Computed values

rhombohedral Pb₂HfZrO₆(022̄1) slab (R3)
functional: r²SCAN
E_surf: 1.11 J m⁻²

monoclinic Cu₂CdSiSe₃S (Cm)
functional: HSE06
phonon thermal conductivity in the direction of highest conductivity at 300 K from HSE06 Boltzmann transport calculations: 3.44 W/m·K

orthorhombic Zr₃GeN (Cmcm)
functional: r²SCAN
clean-limit London penetration depth (r2SCAN, with any spin-orbit correction): 71 nm
clean-limit coherence length (r2SCAN, with any SOC correction): 1915 nm
λ × mean-squared phonon energy from r2SCAN (SOC correction included, if any): 303 meV²
logarithmic average phonon frequency ω_log in r2SCAN, including any spin-orbit correction: 22.9 meV

tetragonal ordered AlSb₀.₅As₀.₅ (I4̄2d), temperature: 300
functional: PBEsol
PBEsol phonon thermal conductivity in the c direction at 300 K from the Boltzmann transport equation: 28.16 W/m·K

monoclinic CsY₃Cu₂Te₆ (C2/m)
functional: r²SCAN
incompressibility: 31 GPa

FeSi-type RuSi (P213)
functional: r²SCAN
formation energy per atom: -0.66 eV atom⁻¹
expt.: RuSi (phase not stated): formation enthalpy -67 kJ/mol (298 K)

monoclinic Co₂GeAs(010) slab (P2₁/c), NSP calculation
functional: r²SCAN
E_surf: 1.75 J m⁻²

ErBO3 (C2/c)
functional: HSE06
mass density: 7.10 g/cm3
energy above the convex hull of competing phases: -71 meV atom⁻¹

monoclinic Ge₂Te₃ (C2)
functional: r²SCAN+rVV10
shear modulus: 9 GPa
elastic modulus: 23 GPa

CdSc2O2 (I4/mmm)
functional: linear response in r²SCAN
total EPC strength: 0.28

TiNb4Mo3 (P4/mmm), (103) surface
functional: r²SCAN
E_surf: 2.55 J m⁻²

Sc3GeS2 (Immm)
functional: r²SCAN
mean atomic volume: 18.9 Å³ per atom

monoclinic magnesium dititanate (MgTi₂O₅) (C2/c)
functional: r²SCAN+U
BTE-calculated LTC along the a axis at 600 K using r2SCAN+U: 4.12 W/m·K
b-axis κL at 600 K from the phonon BTE with r2SCAN+U: 3.91 W/m·K
r²SCAN+U Boltzmann transport lattice thermal conductivity κ_lat along [001] at 600 K: 4.69 W/m·K
maximum directional κL at 600 K from the r2SCAN+U phonon Boltzmann transport equation: 4.69 W/m·K
thermal-conductivity-weighted median phonon mean free path Λ50 at 600 K (Boltzmann transport, r2SCAN with Hubbard U): 13.5 nm
r2SCAN+U BTE mean phonon thermal conductivity at 600 K neglecting phonon-isotope scattering: 4.22 W/m·K

tetragonal MgGa₂GeN₄ (I4̄2m), gap: HSE06, wavelength: 532, thickness: 500
functional: r²SCAN with independent particles and HSE06's gap, at 532 nm
sub-direct-gap refractive index n(532 nm): 2.26
birefringence at 532 nm (if below the direct band gap): 0.021

orthorhombic CdInSbTe (Pmn2₁)
functional: r²SCAN
mass density: 5.61 g/cm3
energy above the convex hull of competing phases: 16 meV atom⁻¹
atomisation energy per atom: 2.46 eV atom⁻¹

4H-PbI2 (P63mc)
functional: HSE06+D3
theoretical smallest direct band-gap energy Eg,dir: 2.82 eV
bandgap calculated with spin–orbit coupling (SOC): 1.93 eV
mass density: 6.33 g/cm3
energy above the convex hull of competing phases: -672 meV atom⁻¹
expt.: PbI2 (P63mc): band gap 2.49 eV (nanostructure, 27 nm, 4 K, band-edge exciton photoluminescence peak wavelength), band gap 2.54 eV (nanostructure, 6 nm, 4 K, band-edge exciton photoluminescence peak wavelength); PbI2 (hexagonal, P-3m1): density 6160 kg/m³ (298 K)